Simulation summary

compound & symmetry & case & experiment & functional & remark & result \\
\hline
MgYScHfO6 & R3 & - & - & r2SCAN & without LO-TO splitting & top optical phonon 674 cm-1 \\
chalcopyrite GaAs0.5P0.5 & - & - & GaAs0.5P0.5 (alloy, F-43m): band gap = 2.0 eV (300 K) & MN12-SX & - & calculated band gap 1.92 eV \\
PdPtAgGa intermetallic & I4/mmm & - & - & PBEsol & - & energy of formation -0.44 eV/atom \\
Pb3SnTe4 (lead tin telluride) & R-3m & - & - & PBEsol & - & volume 32.8 Å³/atom \\
SnSe (tin monoselenide) & P6_3mc & with the lattice vectors of GeSe & - & r2SCAN+rVV10 & - & mean distance to the nearest neighbour 2.653 Å; mean distance from the Sn site to its 3 nearest neighbours 2.653 Å \\
Li2MgIn intermetallic & Fm-3m & - & - & r2SCAN & - & phonon-limited resistivity at 300 K 8.9 μΩ cm \\
K3F2Br & Immm & uniaxially strained by +4.5% along [100] & - & SevenNet-0 (machine-learned potential) & - & energy relative to the unstrained cell 3.491 meV/atom; uniaxial stress, positive in tension 0.830 GPa \\
CaAgP (calcium silver phosphide) & P6_3/mmc & - & - & PBE0 & - & calculated band gap 1.48 eV \\
Nb2Pd intermetallic & I4/mcm & -2.4% isotropic strain within the (001) plane & - & HSE06 & - & calculated band gap 0.00 eV \\
Ac4N2SeO2 & C2/m & - & - & HSE06 & doubtful: it includes the strain energy of another functional's geometry & energy of formation -2.09 eV/atom \\
Be3CdSe2Te2 & Fmm2 & - & - & PBEsol & - & bulk modulus 62 GPa \\
NaRhSSe & R3m & - & - & r2SCAN & - & mean electron mass 0.34 m_e \\